MoWTe4 (Pmn21, orthorhombic), freestanding sheet, 4L
functional: PBE+D3(BJ)
work function: 4.39 eV

BaSrCoMnO5 (Pmmm)
functional: r²SCAN
density of states within about 0.4 eV of the Fermi level: 0.193 states/eV per atom
spin polarisation near the Fermi level: -14.81 %
largest spin moment on one atom: 3.165 μB

nickel subsulfide (Ni3S2) (R32, rhombohedral), (10-11)-oriented surface, 12.0 Å thick film
functional: revPBE
surface energy: 0.64 J/m2

nickel monoaluminide (NiAl), slab model of the (110) surface, t ≈ 12 Å, outermost Al atoms replaced with Si
functional: r²SCAN
density of states within about 0.2 eV of the Fermi level: 0.374 states/eV per atom

Al (Fm-3m), (110) surface, 17.0 Å film
functional: GGA-PBEsol
mean distance to the nearest neighbour: 2.809 Å
distance between the film's outermost nuclei: 15.53 Å
shortest distance between two atoms: 2.782 Å

SnGeS4, neutral tin vacancy defect in a sheet, calculated in a cell of 24 atoms
functional: HSE06@PBE
computed widest gap near the Fermi level: 2.257 eV
computed gap between filled and empty levels: 2.257 eV

LiBiO3 (R-3c)
functional: DFT-LDA
computed band gap: 0.66 eV
experimental value: LiBiO3 (Pccn): optical gap 1.7 eV (diffuse reflectance)

BiSbSeTe2 (R3m, rhombohedral), freestanding sheet, 1-layer
functional: LAK
remark: doubtful
ionization energy: 5.21 eV

TiZr2Hf2N5 (C2/m, monoclinic)
functional: TPSS
density of states within about 0.4 eV of the Fermi level: 0.363 states/eV per atom

YCI, neutral iodine vacancy defect in a sheet, vs. pure elements, 24 atoms/cell
functional: r²SCAN
formation energy: 2.96 eV

MoWSi4 (100) surface (C2/m, monoclinic), 15.6 Å thick film
functional: DFT-LDA
surface energy: 2.79 J/m2

CaF2-type nickel disilicide (111) surface, 9.3 Å thick film
functional: GGA-PBEsol
surface energy: 1.21 J/m2

AuNa2KO (P4/mmm, tetragonal)
functional: r²SCAN
remark: doubtful: it includes the strain energy of another functional's geometry
energy of mixing from K3AuO and Na3AuO in the Pm-3m structure: 28.93 meV/atom

θ-CuAl2, neutral aluminum antisite on the copper site, calculated in a cell of 24 atoms
functional: revPBE
density of states within about 0.4 eV of the Fermi level: 0.309 states/eV per atom

Cd3Mg2Te5 (R3m, rhombohedral)
functional: GGA-PBEsol
computed smallest direct gap: 1.110 eV
experimental value: Cd0.6Mg0.4Te (alloy, F-43m): band gap 2.35 eV (film, 5 K)

VTaTi2Si4 (Pmm2, orthorhombic), neutral tantalum vacancy defect, calculated in a cell of 32 atoms
functional: r²SCAN
density of states within about 0.4 eV of the Fermi level: 0.539 states/eV per atom

InScLa2O6 (P21/c, monoclinic)
functional: GGA-PBE
computed smallest direct gap: 3.526 eV

boron nitride (BN), zinc replacing boron in a sheet, in-plane biaxial strain ε = +1.6%, substitution fraction 1/16
functional: DFT-LDA
remark: doubtful
work function: 6.04 eV

NbTaScLuO8 (P2, monoclinic)
functional: MACE-MPA-0 (machine-learned potential)
formation energy: -3.33 eV/atom

titanium dioxide-II
functional: HSEsol
computed band gap: 4.08 eV
experimental value: TiO2 (Pbcn): band gap 3.18 eV (powder, nanostructure, valence-loss EELS and UV-VIS diffuse reflectance)

Cu2SrO3 (100) surface (Pmmn, orthorhombic), 6.0 Å thick film
functional: r²SCAN
remark: doubtful
density of states within about 0.2 eV of the Fermi level: 0.583 states/eV per atom

AlGaNAs (11-20) surface (P3m1, trigonal), 3.5 Å thick film
functional: GGA-PBEsol
ionization energy: 5.39 eV

Sn2SiGeO8 (Immm, orthorhombic)
functional: DFT-LDA
mean electron effective mass: 0.23 m_e

FeB-type titanium monosilicide (100) surface (Pnma, orthorhombic), 12.9 Å thick film
functional: GGA-PBEsol
mean distance to the nearest neighbour: 2.447 Å
distance between the film's outermost nuclei: 11.29 Å
shortest distance between two atoms: 2.365 Å

Sn4Cu3Au (P-3m1, trigonal), iron replacing copper (next to 1 Au, 1 Cu and 6 Sn), substituted fraction x = 1/12
functional: GGA-PBE
remark: doubtful: it includes the strain energy of another functional's geometry
substitution energy: 0.71 eV

L12 TiZn3 (Pm-3m), (111) surface, 4.5 Å film
functional: GGA-PBEsol
surface energy: 1.45 J/m2

NbTaCN (010) surface (Cm, monoclinic), 6.0 Å thick film
functional: r²SCAN
density of states within about 0.2 eV of the Fermi level: 0.615 states/eV per atom

WHfTe8 (P422, tetragonal)
functional: PET-OMat-S (machine-learned potential)
shear modulus (Hill average): 14.88 GPa
Young's modulus (Hill average): 37.62 GPa
elastic constant C11: 56.66 GPa
elastic constant C12: 9.31 GPa
elastic constant C13: 11.20 GPa
elastic constant C33: 63.09 GPa

Ca2P (10-11) surface (R-3m, rhombohedral), 14.2 Å thick film
functional: DFT-LDA
computed band gap: 0.00 eV

MnP-type platinum monogermanide (100) surface (Pnma, orthorhombic), 8.6 Å thick film
functional: PET-MAD-S 1.6 (machine-learned potential)
surface energy: 1.31 J/m2

Cd3SeTe2 (010) surface (Imm2, orthorhombic), 20.6 Å thick film
functional: r2SCAN+D4
ionization energy: 5.62 eV

Ga4InP5 (11-20) surface (R3m, rhombohedral), 5.9 Å thick film
functional: LAK
computed smallest direct gap: 1.077 eV